| crystal | symmetry | case | observed | theory | remark | result |
|---|---|---|---|---|---|---|
| trigonal Mo4SSeTe6 | No. 156 | +2% isotropic strain within the (10-10) plane | - | rev-vdW-DF2 | - | strain energy Es 5.035 meV atom⁻¹; mean in-plane stress (negative in compression) 1.709 GPa |
| tetragonal BaTiO3 | P4mm | +1.5% biaxial strain in the (100) plane | - | PBEsol | - | strain energy Es 3.754 meV atom⁻¹; mean in-plane stress (negative in compression) 3.334 GPa |
| BiAsSe2Te | - | freestanding sheet | - | PBE | - | theoretical energy band gap 0.7 eV |
| orthorhombic Ni6GaBi | No. 25 | - | - | LDA | doubtful: it includes the strain energy of another functional's geometry | formation energy 0.0 eV per atom |
| m-zirconia | - | -4.5% isotropic strain within the (001) plane | unstrained ZrO2 (P21/c): volume = 11.73 Å³/atom (298 K, diffraction) | PBEsol | - | V/N 11 Å^3/atom |
| orthorhombic Ti4VCN4 | No. 71 | -0.5% isotropic strain within the (001) plane | - | PBEsol | - | V/N 9 Å^3/atom |
| tetragonal MnPtFe6 | No. 123 | - | - | LDA | doubtful | density of states within about 0.2 eV of the Fermi energy 1.252 states/eV per atom; spin polarization P close to the Fermi level -8.77 %; max. atomic spin moment ms 2.132 μB |
| tetragonal CdZnS2 | No. 115 | +2% uniaxial strain parallel to [110] | - | GLLB-SC | - | average electron effective mass 0.19 m_e |
| wurtzite gallium nitride | No. 186 | +3% isotropic strain within the (0001) plane | unstrained GaN (wurtzite, P63mc): band gap = 3.4 eV (optical) | HSE06@PBE | - | theoretical energy band gap 2.5 eV |
| monoclinic V2TaNbS8 | No. 12 | - | - | LDA | - | formation energy -1.0 eV per atom |
| hexagonal HfCo6Ge3Si3 | No. 187 | under uniaxial strain of +1.5% in the [11-20] direction, other dimensions fixed | - | PBEsol | - | average nearest-neighbor distance 2.394 Å; shortest Co nearest-neighbour distance 2.354 Å; longest Co–X distance (X = first-shell neighbor) 2.594 Å |
| monoclinic Al6P5As | No. 8 | - | - | PET-OMAD-S (machine-learned potential) | - | Voigt–Reuss–Hill shear modulus 41.49 GPa; Young's modulus E in the Hill approximation 106.1 GPa; Poisson's ratio from the Hill-averaged bulk and shear moduli 0.279; empirically predicted hardness HV 6.266 GPa; longitudinal acoustic velocity (polycrystalline average) 7.212 km s⁻¹; aggregate shear-wave velocity VS 3.995 km s⁻¹ |